DFT results

- La₄O₄(O₂)₃ [#12]: r²SCAN shear elastic modulus 17 GPa, elastic modulus 46 GPa
- AgSbO₃ [#34]: r2SCANh calculated E_g (direct) 2.03 eV, ρ 6.74 g cm⁻³, energy above the convex hull of competing phases 48 meV/atom; vs experimental value: AgSbO3 (Fd-3m): band gap 2.3 eV (powder, spectroscopic ellipsometry)
- Hf₃AgTe [#63]: r2SCAN+rVV10 magnetic moment 0.00 μ_B/atom
- Zn₂Al₂Se₅ [#4]: r²SCAN ρ 4.45 g cm⁻³, energy above the convex hull of competing phases 11 meV/atom, E_coh per atom 3.48 eV atom⁻¹